DFT results

1. TaIrGe (#187), same cell size and shape as HfIrGe: hybrid DFT (HSE06) theoretical band gap 0.00 eV [expt.: unstrained TaIrGe (cubic half-Heusler (LiAlSi-type), F-43m): band gap 1.64 eV (ceramic, 300 K, UV-vis diffuse reflectance)]
2. RbAuS (#63): r²SCAN+D3(BJ) theoretical band gap 2.32 eV
3. Sc3InN4 (I4/mmm): DD-RSH-CAM theoretical band gap 1.71 eV
4. Na5InO4 (#10): mBEEF theoretical band gap 2.08 eV
5. δ-NbNi3, (010) plane strained biaxially by +1.6%, remaining dimensions unchanged: hybrid DFT (HSE06) theoretical band gap 0.00 eV
6. PtZn2 (#139): hybrid DFT (HSE06) theoretical band gap 0.00 eV
7. Y3Sc2Ga2N7 (I4/mmm), on the lattice of Y3Sc2In2N7: HSE12s theoretical band gap 1.36 eV
8. ZnAl2Te4 (#227): hybrid DFT (HSE06) theoretical band gap 1.18 eV
9. YAgSn2S4 (#10), -1% [001] uniaxial strain: LAK theoretical band gap 0.90 eV
10. ordered Ta0.5Nb0.5W5 (#2): HISS+SOC theoretical band gap 0.00 eV
11. NbVFe (Imma): HSEsol theoretical band gap 0.00 eV
12. NbWAu8 (#65): hybrid DFT (HSE06) theoretical band gap 0.00 eV
13. B5N2P2As (#119), -3% [001] uniaxial strain: DFT (PBEsol) theoretical band gap 0.00 eV
14. Ta2TiNi (#99): DFT (PBEsol) theoretical band gap 0.00 eV
15. Sc2PdAg (#123): r²SCAN+rVV10 theoretical band gap 0.00 eV
16. LuCuSn (P63/mmc): HSE12s+SOC theoretical band gap 0.00 eV
17. LaCuAlSi2 (#119): HSE12s theoretical band gap 0.00 eV
18. Hg6SSe5 (#156): DFT (PBEsol) theoretical band gap 0.00 eV
19. Na3H2F (I4/mmm): PBEsol+SOC theoretical band gap 3.71 eV
20. YTaN2O (#42), same cell size and shape as LaTaN2O: hybrid DFT (HSE06) theoretical band gap 2.25 eV [expt.: unstrained YTaN2O (alloy, Pnma): band gap 2.1 eV (diffuse reflectance)]
21. LiCaAs (P-6m2): PBE0@PBE theoretical band gap 1.51 eV
22. high-temperature LaBO3: DFT (PBEsol) theoretical band gap 4.24 eV
23. Sr2LaRuO6 (P-1): hybrid DFT (HSE06) (remark: not the ground state) theoretical band gap 2.26 eV
24. Co2Zn2Ge (#164): HSE12 theoretical band gap 0.00 eV
25. ordered Mg0.75Cd0.25O (#166), same cell size and shape as Mg3ZnO4: DFT (r2SCAN) theoretical band gap 3.40 eV
26. Al2NP (#156), at 3 GPa: hybrid DFT (HSE06) theoretical band gap 0.25 eV
27. InAl2PAs2 (Imm2), at 4 GPa: TPSSh theoretical band gap 2.03 eV
28. CsPbBr3 (#167), (0001) plane strained biaxially by +3%, remaining dimensions unchanged: DFT (PBEsol) theoretical band gap 1.84 eV
29. SrGaSb (#156): DFT (r2SCAN) theoretical band gap 0.32 eV
30. Ru2PdAl3 (Cmmm): hybrid DFT (HSE06) theoretical band gap 0.00 eV
31. ZrNb2Te6 (#162): hybrid DFT (HSE06) theoretical band gap 0.00 eV
32. Nb4VMo (#164): hybrid DFT (HSE06) theoretical band gap 0.00 eV